Calculated properties

Q: What does PET-OMat-S (machine-learned potential) give for hexagonal Cd1 Ge1 In2 O6 [P-6m2, no. 187] (under 8 GPa pressure)?
A: The cell volume per atom is 12.8 A^3/atom.

Task: estimate the MACE-MPA-0 (machine-learned potential) result for lonsdaleite (carbon).
Answer: cell volume per atom 5.8 A^3/atom
When it is measured, the volume is 5.56 Å³/atom (diffraction).

Q: What does GGA-PBEsol give for orthorhombic B1 Co1 Pd1 [Ima2, no. 46]?
A: The cell volume per atom is 10.0 A^3/atom.

Task: estimate the BLYP result for fluorite-type tin(IV) oxide.
Answer: cell volume per atom 12.1 A^3/atom
As measured, SnO2 (P42/mnm) has a volume of 11.92 Å³/atom (diffraction).

Task: estimate the GGA-PBEsol result for rhombohedral indium gallium zinc oxide [R3m, no. 160] (uniaxial strain ε = -0.5% along [11-20]).
Answer: cell volume per atom 11.7 A^3/atom

Q: What does EAM (force field) give for Ti2AlCu [P4mm]?
A: The cell volume per atom is 16.1 A^3/atom.

Task: estimate the rev-vdW-DF2 result for orthorhombic B3 In1 N4 [Pmm2, no. 25].
Answer: cell volume per atom 11.4 A^3/atom

Q: What does PBE+D3(BJ) give for trigonal Si1 Sn3 [P3m1, no. 156] (-2% equibiaxial strain in (0001))?
A: The cell volume per atom is 30.5 A^3/atom.

Q: What does LDA give for tetragonal Al1 Ga1 P2 [P-4m2, no. 115]?
A: The cell volume per atom is 20.0 A^3/atom.

Q: What does PBE+U give for double perovskite barium nickel tungstate?
A: The cell volume per atom is 13.7 A^3/atom.
Experiment gives Ba2NiWO6 (Fm-3m) a volume of 13.11 Å³/atom (diffraction).

Task: estimate the GGA-PBEsol result for tetragonal Al3 Ga1 N4 [P-4m2, no. 115] (-1.2% equibiaxial strain in (110)).
Answer: cell volume per atom 10.6 A^3/atom

Q: What does GGA-PBE give for Ni3VCrSb4 [P63/mmc]?
A: The cell volume per atom is 17.5 A^3/atom.

Q: What does r2SCAN+rVV10 give for InGa3Se3S [P3m1]?
A: The cell volume per atom is 25.0 A^3/atom.

Task: estimate the GGA-PBE result for rhombohedral C5 Nb1 Ta2 Ti2 [R3m, no. 160] (-0.5% equibiaxial strain in (0001)).
Answer: cell volume per atom 10.8 A^3/atom

Q: What does MACE-MPA-0 (machine-learned potential) give for monoclinic Co2 Ni1 Pd1 Pt2 [C2/m, no. 12] (+0.5% equibiaxial strain in (001))?
A: The cell volume per atom is 13.5 A^3/atom.

Task: estimate the GGA-PBEsol result for trigonal Cr1 N5 Ta2 V2 [P3m1, no. 156] (uniaxial strain ε = +1% along [0001]).
Answer: cell volume per atom 9.3 A^3/atom

Q: What does PBEsol+D3(BJ) give for trigonal elemental selenium (-1.6% equibiaxial strain in (10-10))?
A: The cell volume per atom is 22.1 A^3/atom.
Experimentally, unstrained Se (P3121) has a volume of 27.26 Å³/atom (diffraction).

Task: estimate the SevenNet-l3i5 (machine-learned potential) result for Hf2ZrTiO8 [P2].
Answer: cell volume per atom 13.7 A^3/atom

Task: estimate the GGA-PBEsol result for orthorhombic Hf1 S4 Zr1 [Pmmn, no. 59].
Answer: cell volume per atom 19.8 A^3/atom

Q: What does LDA give for cubic Cs2 F6 Na1 Sc1 [Fm-3m, no. 225]?
A: The cell volume per atom is 15.8 A^3/atom.

Q: What does GGA-PBEsol give for orthorhombic Al2 Ba3 Si2 [Immm, no. 71] (+2% equibiaxial strain in (010))?
A: The cell volume per atom is 31.1 A^3/atom.
Measurements on unstrained Al2 Ba3 Si2 (Immm) find a volume of 29.86 Å³/atom (diffraction).

Q: What does r²SCAN give for rhombohedral Hf1 N5 Nb2 Zr2 [R3m, no. 160] (uniaxial strain ε = -1% along [0001])?
A: The cell volume per atom is 11.4 A^3/atom.

Q: What does PET-OMAD-S (machine-learned potential) give for monoclinic Hf2 N4 Ti1 Zr1 [Cm, no. 8]?
A: The cell volume per atom is 11.0 A^3/atom.

Task: estimate the GGA-PBEsol result for InGaAl2O6 [R3] (+2% uniaxial strain along [0001]).
Answer: cell volume per atom 9.9 A^3/atom